compound, space group, system, functional, result, measured
CoAg, Pmma, -, EAM (force field), cell volume per atom 14.3 Å3/atom, -
orthorhombic ordered Zr1.5Ti1.5InC, Pmmm, -, PBEsol, calculated energy gap 0.00 eV, -
hexagonal ordered W0.5Mo0.5Se2, P-6m2, (0001)-plane biaxial strain: +3.6%, LDA, calculated minimum vertical band gap 1.053 eV, "unstrained W0.5Mo0.5Se2 (alloy, P63/mmc): smallest direct gap = 1.56 eV (optical absorption at room temperature)"
orthorhombic CoNiGeSi, Pmc2_1, uniaxial strain ε = +1.5% along [010], PBEsol, lattice parameter along the a axis 3.176 Å; b-axis lattice constant 5.908 Å; unit-cell parameter c 5.244 Å; ρ_calc 7.370 g/cm3; mean nearest-neighbour (NN) spacing 2.287 Å; min. Ni–1NN distance 2.276 Å, -